Simulation summary

Compound & Symmetry & lab value & Method & Result \\
\hline
Cs2GeTe3 & C2/m & - & r2SCAN+rVV10 & mean atomic volume 44.0 Å³/atom \\
IrSBr & Pmmn & - & r2SCAN+rVV10 & lowest optical phonon frequency ω$_{opt}$(Γ) 63 cm-1; maximum zone-center phonon frequency with LO-TO splitting 439 cm-1; average frequency of the IR-active modes 84 cm-1 \\
BGGSe & P1 & - & r²SCAN & magnetization M 0.00 Bohr magnetons per atom \\
Th$_{2}$Zn$_{17}$ & R$\bar{3}$m & volume 16.35 Å³/atom (diffraction) & r²SCAN & mean atomic volume 15.9 Å³/atom \\
Ga3Sb2As & Cmc21 & - & r2SCAN+rVV10 & effective hole mass m$_{h}$* along the direction of largest mass 0.66 m_e; energy separation between the highest and second-highest valence bands at the VBM k-point 0.02 eV; minimum energy separation to the next conduction band for states near the CBM 0.03 eV; minimum VB1–VB2 splitting over states near the VBM 0.01 eV; max(⟨m$_{e}$*⟩, ⟨m$_{h}$*⟩) 0.45 m_e; contrast between electron and hole directions 5.1 \\
Zr$_{2}$RuPd & Fm$\bar{3}$m & - & r²SCAN & ΔE$_{f}$ -0.61 eV atom⁻¹ \\
KBi$_{3}$O$_{4}$I$_{2}$ & Cm & - & r²SCAN & ion-clamped dielectric constant (r²SCAN) 5.46 \\
Mo2O6·H2O & R3 & - & r2SCAN, of the electrons alone, at long wavelengths & refractive index anisotropy (Δn) 0.286; refractive index n 2.037 \\